First-principles data

Compound, Symmetry, Case, Functional, V/N [Å3/atom], experiment
orthorhombic Ga₅N₂Sb₃, "Imm2, orthorhombic", -, PET-OMAD-S (machine-learned potential), 18.6, -
orthorhombic B₅PAsSb₃, "Imm2, orthorhombic", at 1 GPa, OFR2, 15.7, -
trigonal RhSrNaF₆, "P312, trigonal", -, r2SCAN-L, 15.1, -
trigonal Cu₂GaScO₄, "P3̄m1, trigonal", 1 + 1 superlattice, DFT-PBEsol, 11.8, -
rhombohedral Al₄AuCaGe₂, "R3̄m, rhombohedral", -, PET-OMat-S (machine-learned potential), 20.7, -
tetragonal EuSi₂, "I4/mmm, tetragonal", -, HSE12s, 27.2, EuSi2 (P6/mmm): volume = 21.24 Å³/atom (diffraction)
Ti2C, P-31m, -, rSCAN, 13.0, -
cubic NbAlSr₂O₆, "Fm3̄m, cubic", +1% biaxial strain in the (001) plane, DFT-HSE06, 11.9, -
KAgCl2, R-3m, -, DFT-r2SCAN, 36.6, -
tetragonal SnCuNi₂, "I4/mmm, tetragonal", -, DFT-r2SCAN, 12.9, SnCuNi2 (Fm-3m): volume = 13.05 Å³/atom (diffraction)
Cu2CdSnTe2S2, Fmm2, -, HISS, 25.4, -
tetragonal AlNbZr, "I4/mmm, tetragonal", -, PET-MAD-S 1.6 (machine-learned potential), 19.8, -